[MS-PBEl] RhAsO4 (Cmmm): atomic volume = 10.2 Å³/atom
[DFT (r2SCAN)] open-framework silicon (Si24): atomic volume = 21.7 Å³/atom; vs measured: Si (Fd-3m): volume 20.02 Å³/atom (300 K, diffraction)
[DFT (r2SCAN)] β-PbO2 (P42/mnm): length of lattice vector a = 4.985 Å, lattice constant c = 3.405 Å, ρ_calc = 9.387 g/cm3, mean nearest-neighbour distance = 2.166 Å, shortest O–neighbor distance in the first coordination shell = 2.166 Å, longest O–neighbour distance in the first coordination sphere = 2.178 Å; vs measured: a = 4.93, c = 3.37 Å (rutile), density 9.375 g/cm³ (β, single crystal)
[DFT-PBEsol] monoclinic InAl3As3P (Pm): lowest zone-centre optic mode frequency (negative when imaginary) = 45.63 cm⁻¹
[MACE-MPA-0 (machine-learned potential)] orthorhombic Sr2AgAuCu2Si4 (C222): atomic volume = 19.1 Å³/atom
[DFT-PBEsol] AgAl2AsTe2 (I-4m2): lowest zone-centre optic mode frequency (negative when imaginary) = 36.23 cm⁻¹
[DFT (r2SCAN)] triclinic Sr2Ga2Si2PN5 (P1), on the lattice of Sr2Al2Si2PN5 (remark: without LO-TO splitting): maximum zone-center phonon frequency (no LO-TO splitting) = 962 cm⁻¹
[MACE-MPA-0 (machine-learned potential)] Nb2Ni2SiGe (Imma): atomic volume = 14.2 Å³/atom